Simulation summary

Within PBEsol, YFeIn (No. 12) is found to have a DOS near E_F (about ±0.2 eV) of 0.752 states/eV per atom, a spin polarization P close to the Fermi level of 23.86 %, a shear modulus (VRH average) of 43.21 GPa, an E_Hill of 110.8 GPa, a largest local spin magnetic moment μ_spin of 0.601 Bohr magnetons and a Poisson's ratio (Hill) of 0.282.
Zr2Ni2Cu (No. 15) was studied in r²SCAN, where its DOS near E_F (about ±0.2 eV) equals 0.787 states/eV per atom.
Within rMGGAC, AlB4Sb3P2 (Fmm2) is found to have a DOS near E_F (about ±0.2 eV) of 0.265 states/eV per atom.
CsKUBr6 (No. 216) was studied in r2SCAN-L (remark: doubtful: the cells may be in different spin or electronic states, so their differences needn't come from the stated change), where its DOS near E_F (about ±0.2 eV) equals 0.922 states/eV per atom and its largest local spin magnetic moment μ_spin equals 2.141 Bohr magnetons.
Within r²SCAN, Fe2CoMn3Ni2 (No. 160) is found to have a DOS near E_F (about ±0.2 eV) of 0.797 states/eV per atom, a spin polarization P close to the Fermi level of -61.18 % and a largest local spin magnetic moment μ_spin of 3.697 Bohr magnetons.
Within LDA, CuAl6Sb2 (No. 189) (remark: doubtful) is found to have a DOS near E_F (about ±0.2 eV) of 0.403 states/eV per atom.
Within r2SCAN+D3(BJ), Ta2WS4Se2 (No. 156) is found to have a DOS near E_F (about ±0.2 eV) of 0.571 states/eV per atom.
Within HSE06, Nb8Ag (No. 139) is found to have a DOS near E_F (about ±0.2 eV) of 0.789 states/eV per atom.
Within HSE06, ReCo3 (P63/mmc) (remark: doubtful) is found to have a DOS near E_F (about ±0.2 eV) of 0.514 states/eV per atom.
Within N12, Ag5Ni3 (No. 10) is found to have a DOS near E_F (about ±0.2 eV) of 0.706 states/eV per atom.
Within r²SCAN, Mo2Co3Si4 (Imm2) (+3.6% biaxial strain in the (001) plane, other dimensions held) is found to have a DOS near E_F (about ±0.2 eV) of 0.763 states/eV per atom and an average in-plane stress (σ_xx + σ_yy)/2 (tensile > 0) of 14.34 GPa.
Within AM05, ZrNiSi3 (No. 10) is found to have a DOS near E_F (about ±0.2 eV) of 0.198 states/eV per atom.
InGaAs2 (No. 166) (+1.5% biaxial strain in the (11-20) plane) was studied in revTPSS, where its DOS near E_F (about ±0.2 eV) equals 0.550 states/eV per atom and its average v_F equals 7.495 10⁵ m/s.
Within PBEsol, MnGaAl3 (Imma) (+1.5% biaxial strain in the (001) plane, other dimensions held) is found to have a DOS near E_F (about ±0.2 eV) of 0.419 states/eV per atom, a spin polarization P close to the Fermi level of 0.53 %, a largest local spin magnetic moment μ_spin of 0.761 Bohr magnetons and an average in-plane stress (σ_xx + σ_yy)/2 (tensile > 0) of 3.792 GPa.
Pt5NiZn4 (No. 123) was studied in LDA, where its DOS near E_F (about ±0.2 eV) equals 0.600 states/eV per atom, its spin polarization P close to the Fermi level equals -33.88 % and its largest local spin magnetic moment μ_spin equals 0.550 Bohr magnetons.
Fe5CoNi2 (No. 139) (+2% biaxial strain in the (001) plane) was studied in r²SCAN, where its DOS near E_F (about ±0.2 eV) equals 0.614 states/eV per atom, its spin polarization P close to the Fermi level equals -56.50 % and its largest local spin magnetic moment μ_spin equals 2.857 Bohr magnetons.
Within rVV10, Co3CuAl4 (No. 156) is found to have a DOS near E_F (about ±0.2 eV) of 0.851 states/eV per atom, a spin polarization P close to the Fermi level of -38.91 %, a shear modulus (VRH average) of 39.75 GPa, an E_Hill of 107.4 GPa, an elastic stiffness constant C11 of 176.5 GPa and an elastic stiffness constant C12 of 100.8 GPa.
Ba2PdNiSb2 (P-6m2) (-1.2% biaxial strain in the (0001) plane) was studied in HSE06 (remark: doubtful: the cells may be in different spin or electronic states, so their differences needn't come from the stated change), where its DOS near E_F (about ±0.2 eV) equals 0.430 states/eV per atom, its spin polarization P close to the Fermi level equals -15.52 %, its largest local spin magnetic moment μ_spin equals 0.228 Bohr magnetons, its energy relative to the unstrained structure equals 1.989 meV atom⁻¹ and its average in-plane stress (σ_xx + σ_yy)/2 (tensile > 0) equals -1.712 GPa.
TlPtF3 (No. 221) was studied in LDA, where its DOS near E_F (about ±0.2 eV) equals 0.259 states/eV per atom.
MnB4 (Immm) was studied in r²SCAN, where its DOS near E_F (about ±0.2 eV) equals 0.099 states/eV per atom, its spin polarization P close to the Fermi level equals -20.62 % and its largest local spin magnetic moment μ_spin equals 0.712 Bohr magnetons.
Sr2Zn4GeSi3 (No. 115) (+2% biaxial strain in the (001) plane) was studied in OFR2, where its DOS near E_F (about ±0.2 eV) equals 0.241 states/eV per atom, its energy relative to the unstrained structure equals 6.155 meV atom⁻¹ and its average in-plane stress (σ_xx + σ_yy)/2 (tensile > 0) equals 2.486 GPa.
fct CoPt (+4.5% biaxial strain in the (001) plane, other dimensions held) was studied in PBEsol, where its DOS near E_F (about ±0.2 eV) equals 1.349 states/eV per atom, its average v_F equals 3.256 10⁵ m/s, its spin polarization P close to the Fermi level equals -71.70 %, its largest local spin magnetic moment μ_spin equals 1.975 Bohr magnetons, its local orbital moment on the most magnetic species equals 0.107 Bohr magnetons and its energy relative to the unstrained structure equals 82.34 meV atom⁻¹. As measured, CoPt (P4/mmm) has an ordered moment of 1.7 μB (for Co, on a powder).
Within PBEsol, Ti6NiAl (No. 200) (+1% biaxial strain in the (001) plane) is found to have a DOS near E_F (about ±0.2 eV) of 1.372 states/eV per atom, an energy relative to the unstrained structure of 2.023 meV atom⁻¹ and an average in-plane stress (σ_xx + σ_yy)/2 (tensile > 0) of 2.114 GPa.
WZrTe4 (Cmm2) was studied in vdW-DF, where its DOS near E_F (about ±0.2 eV) equals 0.568 states/eV per atom.